Computed values

B2 CdY (Pm-3m) by PBEsol+SOC => average DOS within approximately ±0.2 eV of the Fermi level 1.128 states/eV per atom, mean carrier speed at the Fermi energy 3.110 10⁵ m/s
AgAlC₂O₆ (R3̄) by LDA => calculated minimum vertical band gap 3.077 eV
Th2As2SeS (P21/m), at 3 GPa by LDA => average DOS within approximately ±0.4 eV of the Fermi level 0.383 states/eV per atom
ordered Ga₀.₇₅Al₀.₂₅N (P3m1) by PET-OMat-S (machine-learned potential) => atomic volume 11 A^3/atom
MgCdZnTe₃ (P3m1) by PBEsol => C13 27.91 GPa, C33 71.51 GPa, C44 12.83 GPa, Poisson's ratio (Voigt–Reuss–Hill average) 0.338, polycrystalline longitudinal sound velocity 3.487 km s⁻¹, polycrystalline shear wave velocity 1.724 km s⁻¹
HgCdSe2 (P3m1) by rev-vdW-DF2 (remark: without LO-TO splitting) => top zone-centre optical mode 174 cm^-1
AlB₅N₆ (P31m) by SevenNet-l3i5 (machine-learned potential) => formation energy per atom -1.1 eV atom⁻¹
LaYAl2O6 (R32), +2% uniaxial strain along [0001], other dimensions held by PBEsol => calculated band-gap energy 4.4 eV
α-GeS, +3.6% (100) biaxial strain by GW (G0W0 from PBE) => calculated minimum vertical band gap 1.921 eV; vs measured: unstrained GeS (Pnma): smallest direct gap 1.59 eV (single crystal, 295 K, photoreflectance)
TiSi₃O₈ (P3m1), ε_[11̄00] = +2.4%, uniaxial by LDA => calculated minimum vertical band gap 4.311 eV
GaAl₂BN₄ (Fmm2) by PET-MAD-S 1.6 (machine-learned potential) => bulk modulus K 221 GPa
NaBiS2 (Fdd2) by PBE => calculated minimum vertical band gap 1.315 eV; vs measured: NaBiS2 (alloy, Fm-3m): band gap 1.4 eV (nanostructure, optical absorption)
Zr₄CN₃ (Cmmm), +0.75% (001) biaxial strain by PBE => maximum first-shell N–neighbour separation r_max 2.352 Å, relative change in the (001) interplanar spacing -0.468 %
MgBrI (P3m1), ε_[112̄0] = -0.8%, uniaxial by PET-MAD-S 1.6+D3(BJ) (machine-learned potential) => softest optical mode frequency at q = 0 (negative if unstable) 80.64 cm^-1
cubic InP (F4̄3m), ε_[110] = -1%, uniaxial by PBEsol => crystal density 4.787 g/cm3, average nearest-neighbor distance 2.539 Å, shortest center-to-vertex distance in the In coordination polyhedron 2.539 Å, maximum first-shell In–neighbour separation r_max 2.545 Å, strain averaged over the two transverse directions 0.280 %; vs measured: unstrained InP (F-43m): density 4.79 g/cm³ (theoretical density)
In₂ScLaO₆ (P6̄m2) by PBE => C33 173.0 GPa, C44 33.76 GPa, Poisson's ratio (Voigt–Reuss–Hill average) 0.396
PbSc2ZrO6 (R32) by PBE (remark: doubtful) => electron effective mass 0.80 mₑ
ordered Ga₀.₅Al₀.₅P₀.₅Sb₀.₅ (R3m), -1% (0001) biaxial strain by PBE => atomic volume 25 A^3/atom
K₂PdF₄ (I4/mmm), (001) plane strained biaxially by -3%, remaining dimensions unchanged by PET-OMat-S (machine-learned potential) => E(ε) − E(0) 11.20 meV per atom, average of the two in-plane principal stresses (tension taken as positive) -3.654 GPa
orthorhombic ZnSiN₂ (Pna2₁), ε_[010] = +3%, uniaxial by PBE => lattice parameter along the a axis 5.233 Å, b lattice parameter 6.499 Å, cell length c 5.045 Å, crystal density 4.703 g/cm3, average nearest-neighbor distance 1.838 Å, shortest center-to-vertex distance in the Si coordination polyhedron 1.758 Å; vs measured: ZnSiN2 (Pna21): a = 5.246, b = 6.28, c = 5.022 Å (powder XRD, on the paper's own axes)
MoReS₃Se (P3m1), ε_[11̄00] = +3%, uniaxial by PBE+D3(BJ) => average DOS within approximately ±0.2 eV of the Fermi level 0.493 states/eV per atom, E(ε) − E(0) 7.718 meV per atom, uniaxial normal stress (compression negative) 4.465 GPa
ordered Hf₀.₅Zr₀.₅O₂ (Cmmm) by PBEsol => calculated minimum vertical band gap 3.515 eV
Ag2ZnGeS4 (I-4) by LDA => lattice parameter along the a axis 5.561 Å, cell length c 10.42 Å, crystal density 4.966 g/cm3, average nearest-neighbor distance 2.299 Å, shortest center-to-vertex distance in the Ag coordination polyhedron 2.452 Å, maximum first-shell Ag–neighbour separation r_max 2.475 Å; vs measured: Ag2ZnGeS4 (tetragonal): density 4.6799 g/cm³ (calculated from X-ray cell)
Ge4Se3Te (Pm) by PET-MAD-S 1.6 (machine-learned potential) (remark: doubtful: it includes the strain energy of another functional's geometry) => formation energy per atom -0.1 eV atom⁻¹
Al4TeSe2S, sheet, +3% biaxial strain in its plane by PBE (remark: doubtful) => CBM depth below vacuum 4.0 eV
In₂GaP₃ (I4̄m2) by PBE => atomic volume 24 A^3/atom
TiMoS₄ (P2/m), +2% (001) biaxial strain by PBE+D3(BJ) => average DOS within approximately ±0.2 eV of the Fermi level 0.600 states/eV per atom, E(ε) − E(0) 7.178 meV per atom, average of the two in-plane principal stresses (tension taken as positive) 3.264 GPa
sinoite (Si₂N₂O) by HSE06 => calculated band-gap energy 6.5 eV
rocksalt InN, +1.5% strain along [001], no Poisson relaxation by r2SCAN => softest optical mode frequency at q = 0 (negative if unstable) 228.3 cm^-1
Sr₄Co₃ReO₁₂ (P4/mmm) by PBE+U => formation energy per atom -2.3 eV atom⁻¹
ordered Hf₀.₅Zr₀.₅Se₂ (P2₁/m) by PBEsol => calculated band-gap energy 0.4 eV
CrMn₂GaN (P4/mmm), -3% (001) biaxial strain by rVV10 => calculated band-gap energy 0.0 eV